Compound	Symmetry	Functional	Volume per atom [Å³/atom]	expt.
PI3·H2O	Cm, monoclinic	r²SCAN+D4	27	-
Rb2GaTiCl6	C2/m, monoclinic	r²SCAN+U	32	-
AgP2	P21/c	HSEsol	18	volume = 18.76 Å³/atom (diffraction)
VOCl2	Imm2, orthorhombic	r²SCAN+U+rVV10	19	-
VIr	Pmma, orthorhombic	PBE	14	VIr (P4/mmm): volume = 14.00 Å³/atom (diffraction)
antiperovskite K3AuO	-	r²SCAN+rVV10	28	volume = 28.78 Å³/atom (diffraction)
Ta4CoRu3	Im-3m	r2SCAN	15	-
NaNbO3	Fd-3m, cubic	r2SCAN	14	NaNbO3 (Pbcm): volume = 11.88 Å³/atom (diffraction)
Ba3In2UO9	P-3m1, trigonal	r2SCAN	15	-
Li3Y3P4	R-3m, rhombohedral	r2SCAN	19	-
RbPt3Hg4Bi	P6/mmm, hexagonal	r2SCAN	24	-
Ra2BaPtTe2	P-3m1, trigonal	r2SCAN	42	-
LiV4O8	C2/m, monoclinic	r²SCAN+U	11	-
Li2Ga3	I41/amd, tetragonal	r2SCAN	16	-
MnTiF6	Fm-3m, cubic	r2SCAN	16	-
Sr3Lu2O5Br2	I4/mmm	HSE06	19	-